Calculated properties

[HISS] NbNiCu2 [P4mm], cell parameters taken from MoNiCu2: lowest optical phonon at the zone centre (negative if imaginary) = 135.3 cm⁻¹
[r²SCAN] Bi2GeO5 [Cmc2_1], (001)-plane biaxial strain: +2%: energy relative to the unstrained cell = 6.298 meV/atom, mean in-plane stress, positive in tension = 3.291 GPa
[N12] Cd4MgSTe4 [R3m]: volume = 32.2 Å³/atom
[r²SCAN] W2RuN [P-6m2]: density of states within about 0.2 eV of the Fermi level = 0.483 states/eV per atom, mean Fermi velocity = 4.120 10⁵ m/s, Drude plasma energy (mean over directions) = 4.870 eV, Drude plasma energy (in the basal plane) = 5.101 eV, Drude plasma energy (along c) = 4.370 eV, resistivity times mean free path, ρλ (mean over directions) = 11.05 10⁻¹⁶ Ω m²
[GGA-PBEsol] Sr3Ti2ZrO9 [P-3m1]: volume = 12.6 Å³/atom
[SevenNet-l3i5 (machine-learned potential)] Cr2Ta2C3 [C2/m], (010)-plane biaxial strain: +3%: lowest optical phonon at the zone centre (negative if imaginary) = 78.73 cm⁻¹
[r²SCAN] CdHg2Zn2Se5 [Imm2]: formation energy = -0.57 eV/atom
[HISS] Mg4SeTe3 [R3m]: volume = 31.6 Å³/atom
[r²SCAN] TaNb2Ge6 [C222]: volume = 16.1 Å³/atom
[DFT-LDA] CdGaAsTe [R3m]: density of states within about 0.2 eV of the Fermi level = 0.060 states/eV per atom
[MACE-MPA-0 (machine-learned potential)] manganese(II) metasilicate [R-3], (0001)-plane biaxial strain: -0.8%: volume = 9.9 Å³/atom; vs experimental value: unstrained MnSiO3 (P-1): volume = 11.60 Å³/atom (diffraction)
[PET-MAD-S 1.6 (machine-learned potential)] CsK2P [Fm-3m]: shear modulus (Hill average) = 7.62 GPa, Young's modulus (Hill average) = 20.19 GPa, elastic constant C11 = 26.99 GPa, elastic constant C12 = 15.25 GPa, elastic constant C44 = 9.08 GPa, Poisson's ratio (Hill average) = 0.324
[TASK] InGa4Sb5 [Imm2]: mean electron effective mass = 0.03 m_e
[WC] CsRb3Br3I [Amm2] (remark: doubtful: it includes the strain energy of another functional's geometry): energy of mixing from Rb4Br3I and Cs4Br3I in the Cmmm structure = 4.846 meV/atom
[r²SCAN] CdNiOS [P4/nmm]: bulk modulus = 78 GPa
[GGA-PBEsol] SrFeCoSi2 [I-4m2], (001)-plane biaxial strain: +2.25%: volume = 16.4 Å³/atom